Calculated properties

paraelectric antimony sulfoiodide by r2SCAN+rVV10 → cell volume per atom 30.1 Å^3/atom [experimental value: volume 29.49 Å³/atom (diffraction)]
tetragonal InTcZr2 (No. 123) by r2SCAN meta-GGA → cell volume per atom 19.9 Å^3/atom
orthorhombic LaO9V3 (No. 20) by HSEsol → cell volume per atom 15.9 Å^3/atom
hexagonal Fe3O7Yb2 (No. 194) by r2SCAN meta-GGA → cell volume per atom 12.2 Å^3/atom
Rb2SiI6 (Fm-3m) by r2SCAN+rVV10 → cell volume per atom 39.0 Å^3/atom
trigonal CuTe2Y (No. 156) by r2SCAN meta-GGA → cell volume per atom 28.2 Å^3/atom
rhombohedral Na2O6SiTe (No. 146) by r2SCAN meta-GGA → cell volume per atom 11.4 Å^3/atom
Ti5NbC6 (C2/m) by r2SCAN meta-GGA → cell volume per atom 10.3 Å^3/atom
Ge3Se2S (P3m1) by r2SCAN+rVV10 → cell volume per atom 22.1 Å^3/atom
tetragonal CoHf2 (No. 140) by r2SCAN meta-GGA → cell volume per atom 17.9 Å^3/atom
rhombohedral Cu4MnPd3 (No. 166) by r2SCAN meta-GGA → cell volume per atom 13.3 Å^3/atom
hexagonal AgSn3Zr5 (No. 193) by r2SCAN meta-GGA → cell volume per atom 21.8 Å^3/atom
hexagonal Ga3Ti2Zr3 (No. 193) by r2SCAN meta-GGA → cell volume per atom 18.7 Å^3/atom [experimental value: volume 18.94 Å³/atom (diffraction)]
cubic perovskite cesium calcium bromide (No. 221) by r2SCAN+rVV10 → cell volume per atom 36.2 Å^3/atom
triclinic Ca4Li2O13Si4 (No. 2) by r2SCAN meta-GGA → cell volume per atom 13.0 Å^3/atom
monoclinic AsAuO4 (No. 15) by r2SCAN meta-GGA → cell volume per atom 15.3 Å^3/atom